Calculated properties

With HSE06, we obtain for LaTeCl in Pnma a calculated minimum direct band gap of 1.54 eV.
Experiment gives Y3GaO6 (Cmc21) a band gap of 5.49 eV (powder, UV-visible absorption). With HSE06, we obtain for Y3GaO6 in Cmc21 a calculated minimum direct band gap of 5.54 eV and a bandgap calculated with spin–orbit coupling (SOC) of 5.42 eV.
Measurements on BaHfN2 (P4/nmm) find a smallest direct gap of 2.18 eV (298 K, diffuse reflectance) and a band gap of 2.17 eV (polycrystal, optical absorption edge). Calculations on BaHfN2 in P4/nmm with HSE06 yield a calculated minimum direct band gap of 2.32 eV and a bandgap calculated with spin–orbit coupling (SOC) of 2.21 eV.
With HSE06, we obtain for BaZn2O3 in Cmc21 a calculated minimum direct band gap of 3.54 eV, a bandgap calculated with spin–orbit coupling (SOC) of 3.54 eV, a mass density of 5.82 g/cm^3 and a ΔE vs. competing phases of 9 meV/atom.
With HSE06, we obtain for SrInReO6 in P-31c a calculated minimum direct band gap of 3.05 eV.
Measurements on Ag3SbS3 (pyrargyrite, R3c) find a band gap of 1.84 eV (powder, diffuse reflectance spectroscopy). Calculations on pyrostilpnite (Ag3SbS3) with HSE06 yield a calculated minimum direct band gap of 2.21 eV and a bandgap calculated with spin–orbit coupling (SOC) of 2.13 eV.
Measurements on Cu2Nb8O21 (C2/m) find a band gap of 1.65 eV (powder, UV-vis diffuse reflectance). With HSE06, we obtain for Cu2Nb8O21 in C2/m a calculated minimum direct band gap of 2.30 eV, a bandgap calculated with spin–orbit coupling (SOC) of 2.26 eV, a mass density of 5.93 g/cm^3 and a ΔE vs. competing phases of 36 meV/atom.
Calculations on SeF4 in P212121 with HSE06 yield a calculated minimum direct band gap of 6.21 eV and a bandgap calculated with spin–orbit coupling (SOC) of 6.07 eV.
With HSE06, we obtain for Ag2HgGeSe4 in I-4 a calculated minimum direct band gap of 0.81 eV and a bandgap calculated with spin–orbit coupling (SOC) of 0.71 eV.
Calculations on Lu2MoO6 in C2/c with HSE06 yield a calculated minimum direct band gap of 3.19 eV.
With HSE06, we obtain for SrSnGeO5 in C2/c a calculated minimum direct band gap of 4.42 eV.
Calculations on CsAgS3 in C2/c with HSE06 yield a calculated minimum direct band gap of 2.43 eV and a bandgap calculated with spin–orbit coupling (SOC) of 2.15 eV.
With HSE06, we obtain for CdZnGe2P4 in I-4 a calculated minimum direct band gap of 1.96 eV and a bandgap calculated with spin–orbit coupling (SOC) of 1.85 eV.
With HSE06, we obtain for Ca2SiSe4 in Pnma a calculated minimum direct band gap of 3.46 eV and a bandgap calculated with spin–orbit coupling (SOC) of 3.42 eV.
With HSE06, we obtain for LuAlO3 perovskite a calculated minimum direct band gap of 7.76 eV and a bandgap calculated with spin–orbit coupling (SOC) of 7.72 eV.
Calculations on Pb2SbCl in R-3m with HSE06 yield a calculated minimum direct band gap of 0.11 eV, a bandgap calculated with spin–orbit coupling (SOC) of 0.00 eV, a mass density of 7.37 g/cm^3 and a ΔE vs. competing phases of 10 meV/atom.
Calculations on ZnCr2O4 in Fd-3m with HSE06 yield a calculated minimum direct band gap of 4.61 eV.
Calculations on Sm2MgSe4 in Fd-3m with HSE06 (remark: 4f levels left out) yield a calculated minimum direct band gap of 1.93 eV and a bandgap calculated with spin–orbit coupling (SOC) of 1.79 eV.
Calculations on NaSbBr4 in C2/c with HSE06 yield a calculated minimum direct band gap of 3.41 eV and a bandgap calculated with spin–orbit coupling (SOC) of 3.27 eV.
With HSE06, we obtain for SrLaAlO4 in I4mm a calculated minimum direct band gap of 4.77 eV.
With HSE06+D3, we obtain for LiSrSb in Pnma a calculated minimum direct band gap of 1.05 eV, a bandgap calculated with spin–orbit coupling (SOC) of 0.88 eV, a mass density of 4.73 g/cm^3 and a ΔE vs. competing phases of -106 meV/atom.
Experiment gives LiNiVO4 (spinel, Fd-3m) a density of 4.328 g/cm³ (X-ray density). With HSE06, we obtain for LiNiVO4 in P4322 a calculated minimum direct band gap of 4.25 eV, a mass density of 4.37 g/cm^3 and a ΔE vs. competing phases of 5 meV/atom.
When In0.5Al0.5P (zincblende random alloy, F-43m) is measured, the smallest direct gap is 2.6 eV (film, low-temperature optical absorption). With HSE06, we obtain for InAlP2 in P-4m2 a calculated minimum direct band gap of 2.48 eV, a mass density of 3.69 g/cm^3 and a ΔE vs. competing phases of 16 meV/atom.
With r²SCANh, we obtain for BiSc3Nb4(PO4)8(SO4)4 in P1 a calculated minimum direct band gap of 3.91 eV, a bandgap calculated with spin–orbit coupling (SOC) of 3.88 eV, a mass density of 3.13 g/cm^3 and a ΔE vs. competing phases of 42 meV/atom.